Simulation summary

SevenNet-l3i5 (machine-learned potential) gives trigonal Al2YScO6 (space group P-3m1) (+1.6% (11-20) biaxial strain) a strain energy of 4.935 meV per atom and a ⟨σ_∥⟩ (tension positive) of 4.379 GPa. Measurements on Bi2Mn2Ba (I4/mmm) find an ordered moment of 3.83 μB (for Mn, at 4 K, by neutron diffraction, on a single crystal). DFT (PBE) predicts that tetragonal Bi2Mn2Ba (space group I4/mmm) (+3.6% (100) biaxial strain, out-of-plane dimension fixed) has a largest atomic spin magnetic moment of 3.858 Bohr magnetons. SevenNet-0 (machine-learned potential) gives monoclinic ZrGeSi2O8 (space group C2/m) a formation energy of -2.44 eV/atom. As measured, SiC (R3m) has a volume of 10.36 Å³/atom (diffraction). revPBE predicts that hexagonal SiC (space group P6_3/mmc) has an average volume per atom of 8.6 A^3/atom.